First-principles data

W2TaN3 (No. 187), -1% (0001) biaxial strain
functional: GGA-PBE
volume: 10.4 Å³/atom

GeC, nanosheet, uniaxial strain εxx = -0.8%, x ∥ shortest lattice vector
functional: revPBE+D3(BJ)
elastic strain energy: 1.318 meV atom⁻¹
uniaxial stress (tension positive): -1.130 N/m

Ru3LaSi2 (No. 191)
functional: GGA-PBE
volume: 16.9 Å³/atom
observed: Ru3LaSi2 (P63/m): volume = 16.55 Å³/atom (diffraction)

Pt2Co3Si10 (No. 139)
functional: LDA
density of electronic states g(E) within roughly 0.4 eV on either side of the Fermi level: 0.234 states/eV per atom

ordered PtS0.75SeTe0.25 (No. 6), -1% (001) biaxial strain
functional: rev-vdW-DF2
volume: 21.3 Å³/atom

ordered AlSe0.5S0.5 (No. 31)
functional: LDA
hole conductivity effective mass (directional harmonic mean): 0.840 m₀

CuAu-ordered Ga0.5Al0.5N (No. 115), +3% biaxial strain in (110), no Poisson relaxation
functional: GGA-PBEsol
εs: 10.2

AlCoMnSi (No. 216), -0.75% axial strain in the [111] direction
functional: PET-OMat-S (machine-learned potential)
frequency of the lowest Γ-point optical mode (negative values denote imaginary frequencies): 240.8 1/cm

Pb2FeSe2Te (P3m1)
functional: GGA-PBE
calculated E_gap: 0.00 eV

NbLiO3 (No. 38)
functional: PBE0
calculated direct gap Eg,dir: 5.512 eV
observed: NbLiO3 (R3c): smallest direct gap = 4.0 eV (single crystal, 298 K, direct transition)

InSe, nanosheet, in-plane strain: +1.5%, biaxial
functional: PBE+D3(BJ)+SOC
hole conductivity effective mass (directional harmonic mean): 2.945 m₀

ordered Sn0.5Si0.5O2 (No. 109), using the SiGeO4 cell parameters
functional: LDA
calculated direct gap Eg,dir: 4.215 eV

BaNi2B2O7 (Cmcm)
functional: PBE+U
formation energy per atom: -2.12 eV atom⁻¹

Ag2NiRu (No. 123)
functional: PET-OMat-S (machine-learned potential)
remark: without LO-TO splitting
highest-frequency Γ mode without LO–TO splitting: 213 1/cm

CuTa (No. 187)
functional: LDA
volume: 14.4 Å³/atom

GeI4 (No. 215), using the SnI4 cell parameters
functional: rev-vdW-DF2
remark: without LO-TO splitting
highest-frequency Γ mode without LO–TO splitting: 231 1/cm

AlB3As4 (No. 25)
functional: HSE06@PBE
calculated E_gap: 1.17 eV

Al3NP2 (No. 156), +3% (0001) biaxial strain
functional: r²SCAN
frequency of the lowest Γ-point optical mode (negative values denote imaginary frequencies): 103.8 1/cm

Hg2SrPAs (No. 99)
functional: r²SCAN
remark: doubtful
density of electronic states g(E) within roughly 0.2 eV on either side of the Fermi level: 0.073 states/eV per atom

ZrTiCrN3 (No. 156)
functional: MACE-MPA-0 (machine-learned potential)
B0: 242 GPa

ordered CdS0.75Te0.25 (No. 156)
functional: GGA-PBEsol
shear modulus (VRH average): 14.97 GPa
isotropic Young's modulus in the Voigt–Reuss–Hill (VRH) scheme: 41.12 GPa
second-order elastic constant C11: 75.68 GPa
second-order elastic constant C12: 46.22 GPa
second-order elastic constant C13: 39.68 GPa
second-order elastic constant C33: 85.61 GPa

Fe8NbHf3 (No. 156)
functional: WC
density of electronic states g(E) within roughly 0.4 eV on either side of the Fermi level: 1.077 states/eV per atom
degree of spin polarisation around EF: -7.78 %
largest local spin magnetic moment μ_spin: 1.708 Bohr magnetons

NbO2 (No. 141), at 3 gigapascals
functional: GGA-PBEsol
density of electronic states g(E) within roughly 0.2 eV on either side of the Fermi level: 0.250 states/eV per atom

SnMgO2 (No. 99)
functional: vdW-DF-cx
volume: 17.5 Å³/atom

ordered In0.5Ga0.5N (No. 115)
functional: GGA-PBE
B0: 142 GPa

AuInSn (Amm2)
functional: r²SCAN
longest Au–neighbour distance in the first coordination sphere: 2.904 Å

ZrSnS4 (P-3m1)
functional: PBE+D3(BJ)
volume: 22.1 Å³/atom

zinc-blende SiC, -2.4% axial strain in the [001] direction
functional: MACE-MPA-0 (machine-learned potential)
elastic strain energy: 4.638 meV atom⁻¹
tension-positive uniaxial stress: -5.792 GPa

VScPSb (No. 186)
functional: LDA
remark: doubtful
density of electronic states g(E) within roughly 0.2 eV on either side of the Fermi level: 0.342 states/eV per atom

TaTiSeTe3 (No. 156), using the WTaSeTe3 cell parameters
functional: r²SCAN
calculated E_gap: 0.00 eV

SnBi (No. 225), +2% axial strain in the [110] direction
functional: GGA-PBE
density: 8.388 g/cm3
⟨dNN⟩: 3.188 Å
shortest Sn–X distance (X in the first shell): 3.188 Å
longest Sn–neighbour distance in the first coordination sphere: 3.191 Å
mean strain normal to the load axis: -0.801 %

HfPbN2 (No. 156)
functional: PBE+D3(BJ)
frequency of the lowest Γ-point optical mode (negative values denote imaginary frequencies): 51.87 1/cm